Simulation summary

Calculations on W3Mo (P2/m) (-0.75% uniaxial strain along [100]) with SevenNet-l3i5 (machine-learned potential) yield an average volume per atom of 16.1 Å³ per atom. With DFT-PBE, we obtain for Ca₂Co₂Ga (C2/c) an average volume per atom of 19.4 Å³ per atom. With rVV10, we obtain for TaC (P3m1) an average volume per atom of 12.8 Å³ per atom. Measurements on TaC (Fm-3m) find a volume of 11.04 Å³/atom (diffraction). With DFT-PBEsol, we obtain for ZrMoPt₄Si₆ (Pm) an average volume per atom of 15.2 Å³ per atom. Calculations on FeCoPd₂ (F-43m) with PET-OMat-S (machine-learned potential) yield an average volume per atom of 13.8 Å³ per atom. With revPBE, we obtain for rhombohedral potassium niobate an average volume per atom of 13.9 Å³ per atom. When KNbO3 (P4mm) is measured, the volume is 12.98 Å³/atom (diffraction). Calculations on HfWSi4 (Cmmm) with MACE-MPA-0 (machine-learned potential) yield an average volume per atom of 14.5 Å³ per atom. Calculations on Ba₂LiSbO₄ (P4/mmm) with DFT-PBEsol yield an average volume per atom of 18.7 Å³ per atom. Calculations on TaWN₂ (Pmm2) with PET-OMat-S (machine-learned potential) yield an average volume per atom of 10.7 Å³ per atom. With DFT-PBEsol, we obtain for LaYAl₂O₆ (I-42m) (uniaxial strain ε = -4.5% along [001]) an average volume per atom of 10.3 Å³ per atom. Calculations on Mo₂Nb₂CN₃ (I4/mmm) (P = 10 GPa) with DFT (r2SCAN) yield an average volume per atom of 10.2 Å³ per atom. Calculations on PtIrSi2 (Pmn21) (-2% biaxial strain in the (001) plane) with PET-OMat-S (machine-learned potential) yield an average volume per atom of 14.6 Å³ per atom. Calculations on Fe₂AsO₅ (Imma) with CHGNet 0.3.0 (machine-learned potential) yield an average volume per atom of 12.8 Å³ per atom. With DFT-PBE, we obtain for Hf2CoNi3Si4 (C222) an average volume per atom of 13.6 Å³ per atom. Calculations on B₂NAs (P-6m2) with DFT (LDA) yield an average volume per atom of 12.8 Å³ per atom. Calculations on GaAlInB5N8 (Pm) (-0.75% biaxial strain in the (001) plane) with DFT-PBEsol yield an average volume per atom of 8.2 Å³ per atom.